{"compound": "BiClO₂Sr", "space_group": "Cmcm", "system": "(100) surface, 5.7-Å-thick slab", "method": "GGA-PBEsol", "calculated direct gap E_g,dir [eV]": 2.300, "experiment": "bulk BiClO2Sr (Cmcm): band gap 3.5 eV (powder)"}
{"compound": "MgHg2Te3", "space_group": "I-4m2", "system": "(100) surface, 4.6 Å film", "method": "r²SCAN", "calculated direct gap E_g,dir [eV]": 1.745}
{"compound": "MgS₃Zn₂", "system": "(010)-cut slab, ~12 Å thick ({110} of the parent cubic lattice)", "method": "r²SCAN", "calculated direct gap E_g,dir [eV]": 3.291}
{"compound": "BrIKRb", "space_group": "P4/mmm", "system": "(110) surface, 14.1-Å-thick slab", "method": "GGA-PBE", "calculated direct gap E_g,dir [eV]": 4.003}
{"compound": "CdS₃Zn₂", "space_group": "I4̄m2", "method": "GLLB-SC", "calculated direct gap E_g,dir [eV]": 2.842}
{"compound": "aluminum nitride (AlN)", "system": "(101̄0) surface, 13.5-Å-thick slab", "method": "GGA-PBE", "calculated direct gap E_g,dir [eV]": 2.938, "experiment": "bulk AlN (wurtzite, P63mc): band gap 6.2 eV (300 K, direct)"}
{"compound": "CuS₂Sc", "space_group": "P3m1", "system": "(112̄0) surface, 7.5-Å-thick slab", "method": "HSE", "calculated direct gap E_g,dir [eV]": 2.556, "experiment": "bulk CuS2Sc (P3m1): smallest direct gap 2.3 eV (optical absorption)"}
{"compound": "AgLiS", "space_group": "Cmcm", "system": "(100) surface, 4.5-Å-thick slab", "method": "PBE+D3(BJ)", "calculated direct gap E_g,dir [eV]": 2.494}
{"compound": "Ge₂SbScTe₅", "space_group": "Cm", "system": "(010) surface, 11.9-Å-thick slab", "method": "HSE", "calculated direct gap E_g,dir [eV]": 1.198}
{"compound": "Cd₂SSe", "space_group": "P3m1", "system": "(112̄0) surface, 8.6-Å-thick slab", "method": "HSE06@PBE", "calculated direct gap E_g,dir [eV]": 2.478}
{"compound": "zirconium silicate (ZrSiO₄)", "system": "(001)-cut slab, roughly 13 angstroms thick", "method": "HSE06@PBE", "calculated direct gap E_g,dir [eV]": 6.344}
{"compound": "OSeZr", "space_group": "P2₁3", "method": "GGA-PBE", "calculated direct gap E_g,dir [eV]": 2.614}